Simulation summary

MACE-MPA-0 (machine-learned potential) run on InTi6Ge (P-6m2, #187) (remark: without LO-TO splitting) finished: highest zone-center phonon = 223 cm⁻¹
DSH run on cubic boron arsenide finished: calculated band gap = 1.88 eV; vs expt.: band gap = 1.82 eV (zincblende)
r2SCAN meta-GGA run on MoNb7 (I4/mmm, #139) finished: volume = 17.7 Å³ per atom
r2SCAN+rVV10 run on boron monoselenide (P6_3mc, #186) finished: density = 5.075 g/cm³, mean distance to the nearest neighbour = 2.064 Å, lattice constant a = 3.719 Å, lattice constant c = 4.905 Å, shortest distance from B to another atom = 2.064 Å
HSE06+BSE run on BaAcO2Br (I4mm) finished: refractive index at 589 nm with excitons = 2.103
vdW-DF-C09 run on Pb2In7 (P-31m, #162) finished: volume = 27.4 Å³ per atom
r2SCAN meta-GGA run on Hg3BeTeS3 (R3m, #160) finished: density = 6.988 g/cm³, mean distance to the nearest neighbour = 2.308 Å, lattice constant a = 8.136 Å, lattice constant c = 10.38 Å, mean distance from Te to its nearest neighbour = 2.571 Å, mean distance from S to its nearest neighbour = 2.109 Å
HSE06 hybrid DFT run on Pt2Ge3S2Se3 (R3m, #160), at p = 0.5 GPa finished: calculated band gap = 0.00 eV
r2SCAN meta-GGA run on Ga2AlAs3 (C2221) finished: electron effective mass = 0.09 electron masses
r2SCAN+rVV10 run on TiNbMn2 (P4/mmm) finished: volume = 13.6 Å³ per atom
TM run on AlB4P5 (R3m, #160) finished: volume = 12.9 Å³ per atom
HSE06 hybrid DFT run on InScO2 (P6_3/mmc, #194) finished: calculated band gap = 0.31 eV
HSE06 hybrid DFT run on Au2BaO4 (I4_1/a, #88), [001] axis strained by +2.4%, remaining dimensions unchanged finished: calculated band gap = 2.93 eV
r2SCAN+D3(BJ) run on In5NP3As (Imm2), -2% uniaxial strain along [100] (remark: doubtful: the gap is so narrow that the bands may be crossed or inverted) finished: calculated band gap = 0.10 eV
PET-OMAD-S (machine-learned potential) run on Pb7S5Se2 (R-3m, #166) finished: shear modulus (Hill average) = 24.45 GPa, Young's modulus (Hill average) = 63.39 GPa, elastic constant C11 = 83.96 GPa, elastic constant C12 = 28.22 GPa, elastic constant C13 = 43.67 GPa, elastic constant C33 = 67.48 GPa
DFT (PBEsol) run on InTlThF6 (P-6, #174), (0001)-plane biaxial strain: -1.5% (remark: without LO-TO splitting) finished: highest zone-center phonon = 444 cm⁻¹
r2SCAN meta-GGA run on AlGa3Mg2O8 (R3m, #160), (0001)-plane biaxial strain: -1.5% finished: strain normal to the (0001) plane = 0.937 %
r2SCAN meta-GGA run on Zn3MgS4 (P-43m, #215), -4.5% equibiaxial strain in (001), other strain components zero finished: mean distance to the nearest neighbour = 2.282 Å, shortest distance from S to its first shell of neighbours = 2.273 Å, longest distance from S to its first shell of neighbours = 2.345 Å
SG4 run on zinc silicon arsenide (R3m, #160) finished: density of states within about 0.2 eV of the Fermi level = 0.155 states/eV per atom, mean Fermi velocity = 4.472 10⁵ m/s
B3PW91 run on ZrSnO4 (I-4m2) finished: calculated smallest direct gap = 5.500 eV
SevenNet-l3i5 (machine-learned potential) run on AgRb5SOTe (P4mm, #99) finished: lowest optical phonon at the zone centre (negative if imaginary) = 13.69 cm⁻¹
r2SCAN meta-GGA run on MgHg2ZnTe2S2 (Fmm2) finished: volume = 28.0 Å³ per atom
rev-vdW-DF2 run on AgAuSc (I4mm, #107) finished: volume = 18.4 Å³ per atom
HSE06 hybrid DFT run on PbGe2Te3 (Cm, #8), (001)-plane biaxial strain: -2% finished: calculated smallest direct gap = 1.241 eV
OFR2 run on Mg2Hg2Sr3P4 (P-3m1, #164) finished: density of states within about 0.4 eV of the Fermi level = 0.334 states/eV per atom
GW (G0W0 from r2SCAN) run on In4AlN5 (I-4m2) finished: calculated band gap = 0.62 eV
PET-OMat-S (machine-learned potential) run on GaInNAs (Pmn2_1, #31) finished: shear modulus (Hill average) = 45.42 GPa, Young's modulus (Hill average) = 115.2 GPa, Poisson's ratio (Hill average) = 0.268, Vickers hardness (empirical estimate) = 6.859 GPa, longitudinal speed of sound in a polycrystal = 4.952 km/s, transverse speed of sound in a polycrystal = 2.789 km/s
PET-OMAD-S (machine-learned potential) run on Na2Mg2PAs (P4mm) finished: shear modulus (Hill average) = 20.34 GPa, Young's modulus (Hill average) = 51.20 GPa, elastic constant C11 = 77.32 GPa, elastic constant C12 = 9.16 GPa, elastic constant C13 = 19.97 GPa, elastic constant C33 = 65.62 GPa
MN12-SX run on ZrHf3Ba4O12 (P4/mmm, #123) finished: calculated band gap = 5.12 eV
DFT (PBEsol) run on TaRhPtMn (I-4m2) finished: longitudinal speed of sound in a polycrystal = 5.072 km/s, transverse speed of sound in a polycrystal = 2.794 km/s, elastic Debye temperature = 381.4 K
r2SCAN meta-GGA run on Ga4Sc3Si2 (P-62m, #189) finished: density = 5.013 g/cm³, mean distance to the nearest neighbour = 2.571 Å, lattice constant a = 6.823 Å, lattice constant c = 3.861 Å, mean distance from the Ga site to its first shell of neighbours = 2.871 Å
r2SCAN meta-GGA run on scheelite strontium tungstate (I4_1/a, #88) (remark: without LO-TO splitting) finished: highest zone-center phonon = 933 cm⁻¹; vs expt.: highest zone-centre phonon = 921 cm⁻¹ (room-temperature Raman scattering)